Calculations on AlGaInAs3 (P3m1) with optB88-vdW yield a cell volume per atom of 26 A^3/atom.
Calculations on Y2Si2O5Se2 (I4/mmm) (at 4 GPa) with PBEsol (remark: doubtful) yield an εs of 14.
Calculations on Co3Pt2Fe4Mn (Pm) with PET-OMat-S (machine-learned potential) yield a formation energy from the elements of -0.1 eV per atom.
With MACE-MPA-0 (machine-learned potential), we obtain for MnSe (Fm-3m) (remark: not the ground state) a cell volume per atom of 20 A^3/atom. In the lab, MnSe (Fm-3m) shows a volume of 20.66 Å³/atom (diffraction).
Calculations on ordered W0.25Mo0.75N (P-3m1) with LDA yield a cell volume per atom of 10 A^3/atom.
Calculations on RhHfGe (P-62m) (at 6 gigapascals) with PBEsol yield a cell volume per atom of 16 A^3/atom.
Calculations on Mg2SiO4 (I4/mmm) with GW (G0W0@PBE) yield a computed Eg of 5.8 eV. Experimentally, Mg2SiO4 (forsterite, Pnma) has a band gap of 8.8 eV (298 K, approximate value).
Calculations on Au9PtCr2Y6 (R-3) with PBE yield a cell volume per atom of 21 A^3/atom.